Simulation summary

NbTa₂AsO₁₀ [Cm]; PET-OMat-S (machine-learned potential); volume: 13.2 Å³/atom
Hf-Ti-Ru-Fe compound HfTiRuFe [P4mm]; r²SCAN; electronic density of states near the Fermi level (within about 0.2 eV): 0.242 states/eV per atom
MgHg₂Zn₂Te₅ (magnesium mercury zinc telluride) [C222₁]; HSE; computed band-gap energy: 1.16 eV
Sr8Ir4CoPd3 [R3m]; SevenNet-0 (machine-learned potential); ΔE_f: -0.24 eV/atom
TiNiSi₄ (titanium nickel silicide) [F222]; vdW-DF; electronic density of states near the Fermi level (within about 0.2 eV): 0.590 states/eV per atom
Y6WS12 [R-3]; PET-OMAD-S (machine-learned potential); G_VRH: 26.41 GPa; Hill-averaged Young's modulus: 69.60 GPa; C11: 104.5 GPa; C12: 58.54 GPa; C13: 41.67 GPa; C33: 86.98 GPa
TiNbCo4 [P4122]; PET-OMat-S (machine-learned potential); G_VRH: 104.5 GPa; Hill-averaged Young's modulus: 266.1 GPa; highest Γ-point phonon frequency of the simulation cell: 358.2 cm-1; energy per atom referenced to the F-43m atomic arrangement: 3.934 meV/atom; VRH Poisson's ratio: 0.273; aggregate compressional wave velocity V_P: 6.319 km/s
orthorhombic tungsten monoboride, +2.4% biaxial strain parallel to (001), zero out-of-plane strain; N12; electronic density of states near the Fermi level (within about 0.2 eV): 0.450 states/eV per atom; avg. Fermi velocity v_F: 6.060 10⁵ m/s; energy relative to the unstrained structure: 27.57 meV/atom; average of the two in-plane principal stresses (tension taken as positive): 17.00 GPa
Ag2SnSTe2 [P3m1]; LDA (VWN); computed band-gap energy: 0.00 eV
C₆H₄F₄Cl₂N₂ [P-1]; LDA (remark: doubtful); hole effective mass (harmonic mean over directions): 2.358 m_e
C₂₀H₂₀F₆O₄PS₁₂ [P-1], under an applied pressure of 0.5 GPa; OFR2; electronic density of states near the Fermi level (within about 0.4 eV): 0.067 states/eV per atom
ZnMgSi₂P₄O₁₆ [C2/m]; r²SCAN; density ρ: 3.621 g/cm^3; mean NN distance: 1.575 Å; unit-cell edge length a: 14.50 Å; length of lattice vector b: 5.040 Å; c: 7.561 Å; lattice parameter β (conventional cell): 119.3 °
wurtzite InP [P63mc], -1.6% biaxial strain in the (10-10) plane; HSE; volume: 25.1 Å³/atom [measured: unstrained InP (F-43m): volume = 25.41 Å³/atom (diffraction)]
Sc-Rh-Pd compound Sc₅RhPd₄ [P4/mmm], biaxial ε_∥ = -2%, (100) plane; r²SCAN-L; electronic density of states near the Fermi level (within about 0.2 eV): 0.622 states/eV per atom
Sc3Zn4Si4 [Immm], -3.6% uniaxial strain along [010]; GGA-PBEsol; electronic density of states near the Fermi level (within about 0.4 eV): 0.426 states/eV per atom; energy relative to the unstrained structure: 9.327 meV/atom; stress along the uniaxial loading direction (positive for tension): -4.946 GPa
La-Ag-Au-Ga compound La₂AgAuGa₄ [Amm2]; SG4; electronic density of states near the Fermi level (within about 0.2 eV): 0.360 states/eV per atom
Au₃AlSbBi [P2₁/m]; rMS-RPBEl; electronic density of states near the Fermi level (within about 0.4 eV): 0.359 states/eV per atom
BaTaO₂ (barium tantalum oxide) [C2/m]; r²SCAN+rVV10 (remark: doubtful: it includes the strain energy of another functional's geometry); ΔE_f: -2.05 eV/atom
Nb-Pd-Ga compound Nb₆PdGa [Pm-3]; LDA (remark: doubtful: it includes the strain energy of another functional's geometry); ΔE_f: -0.18 eV/atom
TiCu5 [F-43m], +1% uniaxial strain along [110]; HISS; volume: 12.8 Å³/atom
CsRbMgH₄ (cesium rubidium magnesium hydride) [Cmcm]; SCAN+rVV10; computed band-gap energy: 3.47 eV
Mn₂ZnC (manganese zinc carbide) [R-3m]; AM05; magnetic moment per atom: 1.03 μ_B/atom
Ag-Pd-Sn compound Ag₅Pd₅Sn₂ [Pmm2], ordered Pmm2 structure with 58% unlike-atom pairs; MACE-MPA-0 (machine-learned potential) (remark: without LO-TO splitting); highest phonon wavenumber at q = 0 (without LO–TO splitting): 170 cm-1
MnP-type molybdenum monoarsenide, biaxial ε_∥ = +1%, (001) plane; CHGNet 0.3.0 (machine-learned potential); volume: 16.7 Å³/atom
Ti-Li compound Ti₅Li₃ [P4/mmm]; r²SCAN; volume: 18.2 Å³/atom
Sb₂GaP₂As [I4mm]; OFR2; volume: 21.7 Å³/atom
C20H18N4 [P-1]; r²SCAN+D3(BJ) (remark: without LO-TO splitting); highest phonon wavenumber at q = 0 (without LO–TO splitting): 3203 cm-1
ZrMn6GaSi5 [P-6m2]; HISS; magnetic moment per atom: 1.11 μ_B/atom
V₂ZrSe₄Te₂ [P3m1]; rev-vdW-DF2; volume: 23.1 Å³/atom
NiAgPd2Au2 [P3m1]; GGA-PBEsol; electronic density of states near the Fermi level (within about 0.2 eV): 1.012 states/eV per atom; maximum spin magnetic moment on a single atom: 0.373 Bohr magnetons
Rh₄Ta₄As₃P [Pm]; r²SCAN; electronic density of states near the Fermi level (within about 0.4 eV): 0.523 states/eV per atom
Pt2CuAl [P2/m]; LAK; computed band-gap energy: 0.00 eV